At the DFT-PBEsol level, pyrite-type CdS2 in Pa-3 (+2% uniaxial strain along [111]) shows a lattice parameter a of 6.301 Å, a D_calc of 4.689 g cm⁻³, a mean nearest-neighbor separation of 2.278 Å, a shortest Cd nearest-neighbour distance of 2.676 Å, a maximum first-shell Cd–neighbour separation r_max of 2.693 Å and a mean lateral strain ε_lat of -0.648 %. Experimentally, unstrained CdS2 (Pa-3) has a = 6.303 Å (powder).
According to DFT-PBEsol, monoclinic ordered Si0.5Ge0.2Sn0.3 in Cm (+1% biaxial strain in the (001) plane) has an atomic volume of 24.5 Å³ per atom.
According to DFT-PBE, rhombohedral Pb3HgMgTe5 in R3m (+2.4% uniaxial strain along [0001]) has an atomic volume of 32.6 Å³ per atom.
At the PBE+D3(BJ) level, cubic CsSnBr3 in Pm-3m shows an atomic volume of 39.6 Å³ per atom.
According to WC, hexagonal IrRhCu6 in P-6m2 has a DOS near E_F (about ±0.2 eV) of 0.908 states/eV per atom.
At the DFT-PBE level, L10 PtFe shows a D_calc of 14.89 g cm⁻³, a mean nearest-neighbor separation of 2.694 Å, a lattice parameter a of 2.727 Å, a cell parameter along the c axis of 3.762 Å and a ⟨d⟩ from the Pt site to its 12 NNs of 2.705 Å. Measurements on PtFe (P4/mmm) find a = 2.722, c = 3.7 Å. Measurements on PtFe (tetraferroplatinum, P4/mmm) find a density of 15.07 g/cm³.
At the DFT-PBEsol level, orthorhombic WRuO4 in Cmmm shows a lattice parameter a of 6.757 Å, a cell length b of 6.831 Å, a cell parameter along the c axis of 2.779 Å, a D_calc of 9.033 g cm⁻³, a mean nearest-neighbor separation of 1.956 Å and a shortest Ru nearest-neighbour distance of 1.989 Å.
According to DFT-r2SCAN, orthorhombic YAlO3 in Imma (-1.5% uniaxial strain along [100]) has an E(ε) − E(0) of 2.788 meV/atom and a stress along the uniaxial loading direction (positive for tension) of -5.641 GPa.